Simulation summary

At the PBEsol level, LiCr2InF8 (I422, #97) (+2.4% biaxial strain in the (001) plane) shows a magnetic moment of 0.67 μB per atom.

At the HSE06 level, CrTiCN (P4/mmm, #123) shows a magnetic moment of 0.64 μB per atom.

At the PBE+U level, AuNiVF6 (P42nm) shows a magnetic moment of 0.44 μB per atom.

According to PBE+U, CoNi3O4 (P2/m) (-0.75% uniaxial strain along [100]) has a magnetic moment of 0.12 μB per atom.

According to r2SCAN, K2MnPI (Ima2, #46) (spins ferromagnetic) has a magnetic moment of 1.00 μB per atom.

At the HSE06 level, a two-dimensional structure of MnLa2Se2Te2 shows a magnetic moment of 0.71 μB per atom.

At the PBE+U level, LiCrVO5 (Pmn2_1, #31) shows a magnetic moment of 0.25 μB per atom.

At the LDA level, Ge2VAsS5 (P3m1, #156) (on the lattice of Ge2VSbS5) shows a magnetic moment of 0.22 μB per atom.

According to r2SCAN, LiErTa (P63/mmc) has a magnetic moment of 1.06 μB per atom.

According to HSE06, CsMnI3 (cesium manganese triiodide) (P6_3/mmc, #194) (+3% biaxial strain in the (0001) plane, other dimensions held) has a magnetic moment of 0.00 μB per atom.

According to WC, Cu2CoSn (Fm-3m) has a magnetic moment of 0.23 μB per atom.

At the r2SCAN level, Ba2MnVO6 (Fm-3m) shows a magnetic moment of 0.40 μB per atom.

According to PBE+U, KFe11O17 (R3m, #160) has a magnetic moment of 0.17 μB per atom.

At the PBE level, Mn2HfTiO6 (R3, #146) shows a magnetic moment of 0.00 μB per atom.

At the r2SCAN level, YAgMn3O8 (P3m1, #156) shows a magnetic moment of 0.69 μB per atom.

At the HSEsol level, CdV2Se4 (Fd-3m, #227) shows a magnetic moment of 0.57 μB per atom.

At the PBEsol level, Sr3ZrOsO7 (I4mm, #107) shows a magnetic moment of 0.02 μB per atom.

According to revTPSS, VSn2 (P6_222, #180) has a magnetic moment of 0.28 μB per atom.

According to PBE, AuCrS2 (R-3m, #166) has a magnetic moment of 0.00 μB per atom.

According to PBEsol, RuCo5 (Amm2) (+3% biaxial strain in the (100) plane) has a magnetic moment of 1.16 μB per atom.

According to PBE+D3(BJ), CdSnCu2O4 (C2, #5) has a magnetic moment of 0.04 μB per atom.

According to LDA, MnCoNi2 (Pmmm, #47) (-0.75% uniaxial strain along [010]) has a magnetic moment of 1.38 μB per atom.

At the PBEsol level, Fe6CoPdNi2 (P4mm) shows a magnetic moment of 1.89 μB per atom.

At the PBEsol level, PdCo (P-3m1) shows a magnetic moment of 1.04 μB per atom. In experiments on PdCo (alloy, Fm-3m), the saturation moment per atom is 1.165 μB (magnetic induction).